With DFT (PBEsol), we obtain for monoclinic Si₂GeO₆ [C2] a Si–neighbour distance averaged over the 4 closest atoms of 1.628 Å and a Ge–neighbour distance averaged over the 4 closest atoms of 1.741 Å.

Calculations on a 2D form of rhombohedral ordered AlSe₀.₅S₀.₅ [R3m] (3-layer slab) with HSE03 (remark: doubtful) yield an E_vac − E_CBM of 3.9 eV.

Calculations on a neutral N vacancy (site 2 of 2) in delta-MoN [P63mc] (32-atom cell, Mo-rich) with DFT (PBEsol) yield a ΔE_f of 0.8 eV.

With DFT (PBE), we obtain for cubic ordered Si₀.₈₇₅Ge₀.₁₂₅ [P-43m] a highest Gamma-point phonon wavenumber of the calculated cell of 491.0 1/cm and an enthalpy of mixing ΔH_mix with respect to pure Fd-3m germanium and Fd-3m silicon of 9.553 meV atom⁻¹.

With DFT-LDA, we obtain for the (001) surface of Al [Fm-3m] (10.1 Å film) a DOS within ~0.2 eV of E_F of 0.485 states/eV per atom.

With DFT (PBE), we obtain for a (100)-oriented t-ZrO₂ surface (film 7.2 angstroms in thickness) (remark: doubtful: it includes the strain energy of another functional's geometry) a surface formation energy of 0.9 J m-2. In the lab, ZrO2 (tetragonal, P42/nmc) shows a mean surface energy of 0.9 J/m² (powder, nanostructure, surface enthalpy, nanocrystalline, area from XRD crystallite size, oxide melt solution calorimetry).

With DFT (r2SCAN), we obtain for the (11-20) surface of Ga2In3As5 [R3m] (6.3 Å film) a calculated lowest direct bandgap of 0.980 eV.

Calculations on a sheet of alpha-SnO [P4/nmm] (3 layers) with DFT-LDA yield an E_vac − E_CBM of 4.1 eV. Measurements on SnO (P4/nmm) find an electron affinity of 3.8 eV (printed film about 4 nm thick, UPS).

With MACE-MPA-0 (machine-learned potential), we obtain for a neutral In-on-Ga antisite (In_Ga) (site 2 of 2) in monoclinic ordered In₀.₅GaAl₀.₅O₃ [Cm] (30-atom supercell, referenced to the pure elements) a ΔE_f of 1.4 eV.

Calculations on hexagonal MoTaN₂ [P-6] with PET-OMat-S (machine-learned potential) yield a compression modulus of 306 GPa.

With r²SCAN+D3(BJ), we obtain for a (110)-oriented cubic BAs surface (film 15.3 angstroms in thickness) (remark: doubtful: it includes the strain energy of another functional's geometry) a surface formation energy of 1.8 J m-2.

Calculations on a sheet of Al3BN4 with revPBE (remark: doubtful: the cell and its end members may not have kept one structure) yield a mixing energy relative to isostructural BN and AlN sheets of 195.9 meV atom⁻¹.

Calculations on a (001)-oriented diamond cubic Si surface (10.9-Å-thick slab passivated with hydrogen) with HSE06@PBE yield an ionization energy of 5.4 eV.

Calculations on substitutional Sn on the In site (Sn_In) in InHf₂C MAX phase (doped with 12.5% tin, biaxially strained by +1.5% in the ordered crystal's own (0001) plane) with DFT (PBE) yield a DOS within ~0.4 eV of E_F of 0.265 states/eV per atom.

Calculations on a (10-10)-oriented hexagonal TaN surface [P-62m] (film 10.6 angstroms in thickness) with PW91 (remark: doubtful: it includes the strain energy of another functional's geometry) yield a surface formation energy of 3.4 J m-2.

Calculations on a 2D form of rhombohedral GeSb₂SeTe₃ [R3m] (1-layer) with r²SCAN+rVV10 (remark: doubtful: it includes the strain energy of another functional's geometry) yield an enthalpy of formation of -0.1 eV atom⁻¹.

With LDA (VWN), we obtain for Ni [Fm-3m] a DOS within ~0.2 eV of E_F of 1.780 states/eV per atom, a mean magnitude of the group velocity on the Fermi surface of 2.717 10⁵ m/s, a degree of spin polarisation around E_F of -79.82 % and a largest atomic spin magnetic moment of 0.639 μ_B. When Ni (Fm-3m) is measured, the ordered moment is 0.6 μB (fcc, for Ni, 0 K, neutron diffraction).

Calculations on ScCoTe [F-43m] with RPBE (remark: doubtful: it includes the strain energy of another functional's geometry) yield an enthalpy of formation of -0.7 eV atom⁻¹.

With MS2, we obtain for rhombohedral ordered MgSi₀.₅Ge₀.₅O₃ [R3] a calculated band-gap energy of 3.7 eV.

With PBE0@PBE, we obtain for a (110)-oriented zinc-blende GaN surface [F-43m] (film 11.1 angstroms in thickness) a calculated lowest direct bandgap of 3.493 eV. Measurements on bulk GaN (zincblende, F-43m) find a band gap of 3.28 eV.

With DFT (PBEsol), we obtain for hexagonal MoB₂ [P6₃/mmc] a compression modulus of 299 GPa. Experiment gives MoB2 (R-3m) a bulk modulus of 314 GPa (powder, synchrotron XRD in diamond anvil cell to 24.1 GPa).

Calculations on a neutral N vacancy (site 2 of 6) in Ga5AlN6 [Cm] (36-atom cell) with DFT (r2SCAN) (remark: doubtful: the moment doesn't fit the electron count, so bands are partly filled on this k-mesh) yield a total magnetization of the cell of 0.820 μ_B and a largest atomic spin magnetic moment of 0.114 μ_B.

Calculations on Sc2InGaO6 [R3] with DFT (PBE) yield a conduction-band effective mass of 0.38 mₑ.

Calculations on orthorhombic NiMo₂B₂ [Immm] with DFT (PBEsol) (remark: doubtful: it includes the strain energy of another functional's geometry) yield an enthalpy of formation of -0.6 eV atom⁻¹.

With DFT (PBEsol), we obtain for a (100)-oriented tetragonal AgThPO surface [P4/nmm] (film 5.9 angstroms in thickness) a DOS within ~0.2 eV of E_F of 0.280 states/eV per atom.

With DFT (PBE), we obtain for a (001)-oriented orthorhombic PtRu₂ surface [Immm] (film 16.3 angstroms in thickness) a vacuum work function of 4.3 eV.

Calculations on a 2D form of tetragonal SnF₄ [I4/mmm] (3-layer slab) with rev-vdW-DF2 yield a calculated lowest direct bandgap of 3.429 eV.

With DFT (PBEsol), we obtain for tetragonal ordered RbMg₀.₅Zn₀.₅F₃ [P4/mmm] a mean atomic volume of 14 Å3/atom.

With DFT (PBEsol), we obtain for the (10-10) surface of Ti2NbCN2 [P-3m1] (10.6 Å film) (remark: doubtful: it includes the strain energy of another functional's geometry) a surface formation energy of 2.9 J m-2.

Calculations on a neutral vacant Mg site (Va_Mg) in rock-salt MgO (54-atom simulation cell) with DFT (PBE) yield an avg. 1NN radial relaxation around the defect (+ outward, − inward) of 0.112 Å and a maximum displacement of a host atom from its unrelaxed position of 0.112 Å.

Calculations on monoclinic Nb₂Ta₂YLa₃O₁₆ [C2] with DFT (r2SCAN) yield an enthalpy of formation of -3.5 eV atom⁻¹.

Calculations on orthorhombic MgLi [Amm2] (at a (10-10) biaxial strain of -1.5%) with DFT (PBE) yield a DOS within ~0.4 eV of E_F of 0.455 states/eV per atom.